formula	space group	case	method	remark	result	experiment
TeMoO6	P4mm	on the lattice of WMoO6	HSE06	-	calculated bandgap energy 1.28 eV	-
KCuO	I4/mmm	-	PBE	-	calculated minimum direct energy gap 1.433 eV	-
monoclinic SnPt2WS8	No. 8	-	LDA	-	calculated bandgap energy 0.00 eV	-
Co3NiCu	R3m	-0.8% uniaxial strain along [0001]	PBEsol	-	volume 10.5 Å³ per atom	-
trigonal Cd2HgSTe2	No. 156	-	PET-MAD-S 1.6 (machine-learned potential)	-	VRH shear modulus G 13.54 GPa; aggregate Young's modulus Y (VRH) 36.75 GPa; C11 63.96 GPa; C12 32.24 GPa; C13 29.88 GPa; C33 72.99 GPa	-
zinc blende cadmium monosulfide	No. 216	+2% axial strain along [111] at fixed cross-section	Stillinger-Weber (force field)	-	energy relative to the unstrained structure 3.740 meV atom⁻¹; uniaxial tensile stress (negative in compression) 2.387 GPa	-
trigonal ordered GaSe0.5S0.5	No. 156	-1% uniaxial deformation along [11-20]	PET-OMat-S+D3(BJ) (machine-learned potential)	-	energy relative to the unstrained structure 0.725 meV atom⁻¹; uniaxial tensile stress (negative in compression) -1.034 GPa	-
cubic ordered Ba0.5Sr0.5Hf0.5Zr0.5O3	No. 216	-	HSE06@PBE	-	calculated minimum direct energy gap 5.291 eV	-
RbCd2AsS	I-4m2	-	PBE+D3(BJ)+U	without LO-TO splitting	maximum zone-center phonon frequency (no LO-TO splitting) 302 1/cm	-
cubic K2AgLuCl6	No. 225	-	PBE	-	D_calc 3.215 g cm⁻³; mean distance to the closest neighbouring atom 2.818 Å; a 10.58 Å; mean bond length between the Lu site and its 6 nearest neighbours 2.568 Å	-
L11 NiCu	-	+1% (0001) biaxial strain	EAM (force field)	-	energy relative to the unstrained structure 2.225 meV atom⁻¹; average in-plane normal stress (+ tensile, − compressive) 3.033 GPa	-
cubic hafnium(IV) oxide	-	-	r2SCAN	-	mh* (harmonic average over directions) 0.716 m₀	-
vacancy-ordered double perovskite cesium hexachloroplatinate(IV)	-	-	PET-MAD-S 1.6 (machine-learned potential)	-	volume 30.7 Å³ per atom	volume 29.41 Å³/atom (diffraction)
rhombohedral Li7TaO6	No. 146	-0.5% uniaxial deformation along [0001]	MACE-MPA-0 (machine-learned potential)	-	volume 9.6 Å³ per atom	-
gallium monotelluride (GaTe)	-	2D sheet	optB88-vdW	-	ionization potential 5.45 eV	-
monoclinic Ga2AlSbAs2	No. 8	-	vdW-DF-cx	-	calculated bandgap energy 0.42 eV	-
ordered ZrSe1.5S0.5	-	2D sheet	PBEsol	-	mean distance to the closest neighbouring atom 2.622 Å; thickness between the outermost atoms 3.203 Å; a 7.421 Å; mean bond length between the Zr site and its 6 nearest neighbours 2.645 Å	-
trigonal AgCuBr2	No. 156	-	GFN1-xTB (tight binding)	-	electron effective mass 0.51 m₀	-
trigonal ordered Mg0.5Zn0.5S0.5Se0.5	No. 156	-	PBEsol+U	-	electron effective mass 0.18 m₀	-
trigonal Cs3BiSbI9	No. 156	-	PBE	-	electron effective mass 0.32 m₀	-
MoSi2-type OsAl2	-	-1.6% (001) biaxial strain	PET-OMAD-S (machine-learned potential)	-	lowest q = 0 optical phonon frequency ν_opt (minus sign if imaginary) 245.4 1/cm	-
cubic indium(II) telluride (InTe)	No. 225	-	PBE	without LO-TO splitting	maximum zone-center phonon frequency (no LO-TO splitting) 78 1/cm	-
orthorhombic VSnS4	No. 65	-	SevenNet-0 (machine-learned potential)	-	enthalpy of formation -0.41 eV per atom	-
In2Te3	-	sheet, +2% biaxial strain in its plane	PBE+D2	-	WF 5.42 eV	-